First-principles data

DFT-r2SCAN gives Fe13 Ge3 (Pm-3m, cubic) (+0.75% [110] uniaxial strain) a volume per atom of 12 Å^3/atom.

DFT-r2SCAN gives Rh2 Si2 U1 (I4/mmm, tetragonal) a volume per atom of 16 Å^3/atom. In experiments on it, the volume is 16.08 Å³/atom (diffraction).

MS2 gives Ge1 O6 Pb1 Te1 (P312, trigonal) a volume per atom of 14 Å^3/atom.

DFT-r2SCAN gives C3 Cd1 Hf4 (P63/mmc, hexagonal) a volume per atom of 15 Å^3/atom.

DFT-PBEsol predicts that In1 O2 Y1 (Cccm, orthorhombic) has a volume per atom of 14 Å^3/atom.

DFT-HSE06 predicts that Pb2 S4 Sn1 Zn1 (Pm, monoclinic) (at a pressure of 2 GPa) has a volume per atom of 26 Å^3/atom.

GAM predicts that O3 Pb1 Si1 (Pm-3m, cubic) has a volume per atom of 11 Å^3/atom. Measurements on O3 Pb1 Si1 (P2/c) find a volume of 14.79 Å³/atom (diffraction).

DFT-r2SCAN gives Al1 As3 Ga2 (Cmc21, orthorhombic) (Cmc21 configuration, 56% heteroatomic pairs) a volume per atom of 23 Å^3/atom.

rev-vdW-DF2 predicts that Pt1 Se6 Ti1 Zr1 (Cm, monoclinic) has a volume per atom of 23 Å^3/atom.

PET-MAD-S 1.6 (machine-learned potential) predicts that Cd2 Hg4 S3 Se3 (Cm, monoclinic) (-1.6% (100) biaxial strain) has a volume per atom of 27 Å^3/atom.

EAM (force field) predicts that theta-Al2Cu (I4/mcm, tetragonal) (-2.4% (100) biaxial strain) has a volume per atom of 14 Å^3/atom. In experiments on unstrained Al2Cu (I4/mcm), the volume is 14.96 Å³/atom (diffraction).

MACE-MPA-0 (machine-learned potential) gives CuZn2Ge (P63/mmc) a volume per atom of 16 Å^3/atom.

DFT-HSE06 predicts that La4Ti3O12 (R-3) (at 12 GPa) has a volume per atom of 11 Å^3/atom. Measurements on La4Ti3O12 (R-3) at ambient pressure find a volume of 12.33 Å³/atom (diffraction).

DFT-r2SCAN gives Ba1 Ga2 Ni1 (Cmcm, orthorhombic) a volume per atom of 22 Å^3/atom.

DFT-PBEsol gives As1 Bi1 Ge2 Sr4 Tl2 (Pm, monoclinic) a volume per atom of 32 Å^3/atom.

PET-OMat-S (machine-learned potential) predicts that Cd4SSeTe2 (C2/m) has a volume per atom of 26 Å^3/atom.

DFT-r2SCAN gives Hg2 S2 Te3 Zn3 (R3m, rhombohedral) a volume per atom of 28 Å^3/atom.

DFT-r2SCAN gives Ga2 Mg1 Te4 (I422, tetragonal) (at a pressure of 4 GPa) a volume per atom of 27 Å^3/atom.

DFT-PBEsol predicts that Ag1 Ru3 Y2 (R-3m, rhombohedral) has a volume per atom of 18 Å^3/atom.

DFT-r2SCAN gives Ga2 S2 Te1 (I41md, tetragonal) a volume per atom of 26 Å^3/atom.

PET-MAD-S 1.6 (machine-learned potential) predicts that Ir4 Mg1 Ti2 Zn1 (I4/mmm, tetragonal) has a volume per atom of 14 Å^3/atom.

r2SCAN+D3(BJ) predicts that C3H5AuClN (P21/m, monoclinic) has a volume per atom of 12 Å^3/atom.

DFT-PBEsol predicts that U2Rh2In (P4/mbm) has a volume per atom of 20 Å^3/atom.

DFT (LDA) predicts that PbZn3S2Se2 (Pmm2) has a volume per atom of 23 Å^3/atom.

PET-OMat-S (machine-learned potential) predicts that Co1 Mg1 Sn2 (Cmcm, orthorhombic) has a volume per atom of 20 Å^3/atom.

PET-OMat-S (machine-learned potential) gives Ag8 Pb1 (I4/mmm, tetragonal) a volume per atom of 19 Å^3/atom.

DFT-r2SCAN gives Ag1 Cu2 Ru3 (P3m1, trigonal) a volume per atom of 14 Å^3/atom.

PET-OMat-S (machine-learned potential) predicts that C1 Ge1 Si1 (Ima2, orthorhombic) (at a pressure of 4.5 GPa) has a volume per atom of 13 Å^3/atom.

DFT-PBEsol gives As1 Ge1 La4 Se2 (P2/m, monoclinic) a volume per atom of 28 Å^3/atom.

DFT-PBEsol gives Ag1 In1 Pd2 Sc4 (R-3m, rhombohedral) (-1% (11-20) biaxial strain) a volume per atom of 19 Å^3/atom.

DFT-HSE06 predicts that AcCd2BiO6 (R3) (-3.6% biaxial strain in the (0001) plane) has a volume per atom of 15 Å^3/atom.

rev-vdW-DF2 predicts that Se4 Sn1 Ti1 (Imm2, orthorhombic) has a volume per atom of 25 Å^3/atom.